Simulation summary

## Hf₅TiN₆ (space group P3̄m1, trigonal)
r²SCAN results
theoretical bandgap energy: 0.00 eV

## Al₅Sb₃Te₃ (space group Pmm2, orthorhombic)
HSE results
theoretical bandgap energy: 1.49 eV

## Bi3SbTe6 (space group P21/m)
G0W0 with spin-orbit coupling results
theoretical bandgap energy: 0.61 eV

## Na₂Zn₂S₃ (space group P2₁/c, monoclinic)
HSE results
theoretical bandgap energy: 3.24 eV
measured: Na2Zn2S3 (C2/c): band gap 3.6 eV (powder, diffuse reflectance)